Calculated properties

Crystal; Space group; Case; lab value; Theory; Result
wurtzite InN; -; -; "Knoop hardness = 1140 kgf/mm² (wurtzite), Debye temperature = 660 K (calorimetric, fit over narrow temperature range, heat capacity Debye fit); InN (P63mc): C44 = 55 GPa (film, grazing-incidence inelastic x-ray scattering)"; DFT-PBEsol; "C44 47.95 GPa; Poisson's ratio (Voigt–Reuss–Hill average) 0.323; empirically estimated Vickers hardness 8.171 GPa; longitudinal sound velocity vl (polycrystalline) 5.480 km s⁻¹; shear sound speed (polycrystalline) 2.800 km s⁻¹; θD^el 374.6 K"
HfWC; P3m1, no. 156; -; -; SevenNet-0 (machine-learned potential); "C44 68.14 GPa; Poisson's ratio (Voigt–Reuss–Hill average) 0.362; longitudinal sound velocity vl (polycrystalline) 4.922 km s⁻¹; shear sound speed (polycrystalline) 2.289 km s⁻¹; θD^el 315.8 K"
TaP; I41md, no. 109; at 8 GPa; -; PET-OMAD-S (machine-learned potential); "C44 114.6 GPa; Poisson's ratio (Voigt–Reuss–Hill average) 0.285; longitudinal sound velocity vl (polycrystalline) 5.776 km s⁻¹; shear sound speed (polycrystalline) 3.165 km s⁻¹; θD^el 427.1 K"
AgCuAl; P3m1, no. 156; -; -; EAM (force field); "C44 32.80 GPa; Poisson's ratio (Voigt–Reuss–Hill average) 0.360; longitudinal sound velocity vl (polycrystalline) 4.874 km s⁻¹; shear sound speed (polycrystalline) 2.282 km s⁻¹; θD^el 307.7 K"
AgCu2Sn; P-6m2, no. 187; -; -; DFT-PBEsol; "C44 25.44 GPa; intraband plasma frequency ωp (isotropic average) 8.137 eV; basal-plane Drude plasma energy ħω_p 8.274 eV; Drude plasma energy ħω_p along the c axis 7.856 eV; direction-averaged ρλ 7.894 10⁻¹⁶ Ω m²; in-plane ρ0 × λ (⊥ c) 7.830 10⁻¹⁶ Ω m²"
GaBPSb; P3m1, no. 156; -; -; MACE-MPA-0 (machine-learned potential); "C44 33.12 GPa; Poisson's ratio (Voigt–Reuss–Hill average) 0.267; empirically estimated Vickers hardness 6.308 GPa; longitudinal sound velocity vl (polycrystalline) 5.201 km s⁻¹; shear sound speed (polycrystalline) 2.932 km s⁻¹; θD^el 358.2 K"
face-centered cubic Hf; -; -; Hf (hcp, P63/mmc): Poisson's ratio = 0.289, longitudinal speed of sound = 3671 m/s (293 K), transverse speed of sound = 2000 m/s; optB88-vdW; "C44 63.06 GPa; intraband plasma frequency ωp (isotropic average) 6.503 eV; direction-averaged ρλ 5.951 10⁻¹⁶ Ω m²; Poisson's ratio (Voigt–Reuss–Hill average) 0.312; longitudinal sound velocity vl (polycrystalline) 3.537 km s⁻¹; shear sound speed (polycrystalline) 1.849 km s⁻¹"
CaCu2; I4/mmm, no. 139; -; -; PET-MAD-S 1.6 (machine-learned potential); "C44 26.32 GPa; Poisson's ratio (Voigt–Reuss–Hill average) 0.301"
PbSnSe2; R-3m, no. 166; -; -; PET-OMAD-S (machine-learned potential); "C44 41.95 GPa; Poisson's ratio (Voigt–Reuss–Hill average) 0.293; longitudinal sound velocity vl (polycrystalline) 3.220 km s⁻¹; shear sound speed (polycrystalline) 1.741 km s⁻¹; θD^el 191.9 K"
alpha-GaF3; -; -; -; PET-OMAD-S (machine-learned potential); "C44 62.48 GPa; max. Γ phonon freq. (computed cell) 635.9 cm-1; Poisson's ratio (Voigt–Reuss–Hill average) 0.071; longitudinal sound velocity vl (polycrystalline) 4.642 km s⁻¹; shear sound speed (polycrystalline) 3.155 km s⁻¹; θD^el 449.3 K"
Al2CGe; P63/mmc, no. 194; -; -; MACE-MPA-0 (machine-learned potential); "C44 12.15 GPa; Poisson's ratio (Voigt–Reuss–Hill average) 0.359; longitudinal sound velocity vl (polycrystalline) 6.011 km s⁻¹; shear sound speed (polycrystalline) 2.818 km s⁻¹; θD^el 392.3 K"
In2ScN3; P-3m1; -; -; PET-OMat-S (machine-learned potential); "C44 81.37 GPa; Poisson's ratio (Voigt–Reuss–Hill average) 0.265; longitudinal sound velocity vl (polycrystalline) 6.543 km s⁻¹; shear sound speed (polycrystalline) 3.702 km s⁻¹; θD^el 527.9 K"
TiTaMoAl5; P4/mmm, no. 123; -; -; PET-OMAD-S (machine-learned potential); "C44 87.20 GPa; Poisson's ratio (Voigt–Reuss–Hill average) 0.277"
ZrCoAs; F-43m, no. 216; -; -; DFT (LDA); "C44 86.12 GPa; Poisson's ratio (Voigt–Reuss–Hill average) 0.277; longitudinal sound velocity vl (polycrystalline) 6.149 km s⁻¹; shear sound speed (polycrystalline) 3.414 km s⁻¹; θD^el 453.0 K"
ordered Cd0.5Zn0.5S; P-4m2, no. 115; -; -; PET-OMAD-S (machine-learned potential); "C44 32.72 GPa; Poisson's ratio (Voigt–Reuss–Hill average) 0.342; longitudinal sound velocity vl (polycrystalline) 4.652 km s⁻¹; shear sound speed (polycrystalline) 2.280 km s⁻¹; θD^el 272.8 K"
MgZn2Se3; I-4m2, no. 119; -; -; PET-OMat-S (machine-learned potential); "C44 30.07 GPa; Poisson's ratio (Voigt–Reuss–Hill average) 0.307; longitudinal sound velocity vl (polycrystalline) 4.327 km s⁻¹; shear sound speed (polycrystalline) 2.283 km s⁻¹; θD^el 260.9 K"